Simulation summary

löllingite (FeAs₂) was studied in GW (G0W0 from PBE), where its calculated smallest valence-to-conduction band gap at the same k-point equals 0.610 eV.
Within HSE06@PBE, hexagonal LiBaAs (P-6m2, #187) (under 1.5 GPa pressure) is found to have a calculated smallest valence-to-conduction band gap at the same k-point of 1.215 eV.
zinc-blende GaAs (+3% uniaxial strain parallel to [001]) was studied in DFT-PBE, where its calculated smallest valence-to-conduction band gap at the same k-point equals 0.205 eV. In the lab, unstrained GaAs (F-43m) shows a band gap of 1.42 eV (300 K, bulk).
tetragonal Sr₂InTaO₆ (I4/m, #87) was studied in HSE06@PBE, where its calculated smallest valence-to-conduction band gap at the same k-point equals 6.148 eV. Experimentally, Sr2InTaO6 (P21/c) has a band gap of 3.84 eV (powder, diffuse reflectance).